A15 CoV₃ / r2SCAN meta-GGA / volume 12.3 Å3/atom
tetragonal HgCd₂SeTe₂ (space group I4̄m2) / Stillinger-Weber (force field) / volume 31.7 Å3/atom
fluorite-type SrCl₂ (space group Fm3̄m) / DFT (PBEsol) / volume 27.4 Å3/atom; vs experimental value: volume 28.30 Å³/atom (diffraction)
cubic Mg₂Ge / DFT (PBE) / volume 22.1 Å3/atom
alpha-BeO, -1% biaxial strain in the (0001) plane / r2SCAN meta-GGA / volume 6.8 Å3/atom; vs experimental value: unstrained BeO (P63mc): volume 6.90 Å³/atom (diffraction)
wurtzite BP, +2% uniaxial strain along [0001] / RPBE / volume 12.2 Å3/atom; vs experimental value: unstrained BP (F-43m): volume 11.68 Å³/atom (diffraction)
cubic AlPdLi₂ (space group F4̄3m) / PET-OMAD-S (machine-learned potential) / volume 13.7 Å3/atom; vs experimental value: volume 13.72 Å³/atom (diffraction)
hexagonal Hg₂La (space group P6/mmm) / MS2 / volume 25.6 Å3/atom; vs experimental value: volume 25.83 Å³/atom (diffraction)
trigonal Zn₂CaSb₂ (space group P3̄m1), -1.5% biaxial strain in the (0001) plane / optB86b-vdW / volume 25.0 Å3/atom; vs experimental value: unstrained Zn2CaSb2 (P-3m1): volume 25.50 Å³/atom (diffraction)
β-Zr (space group Im3̄m) / PET-OMat-S (machine-learned potential) / volume 22.8 Å3/atom; vs experimental value: volume 23.72 Å³/atom (diffraction)
cubic BiPtY (space group F4̄3m) / PET-OMAD-S (machine-learned potential) / volume 24.5 Å3/atom
rhombohedral Al₂SbP (space group R3̄m) / DFT-LDA / volume 18.9 Å3/atom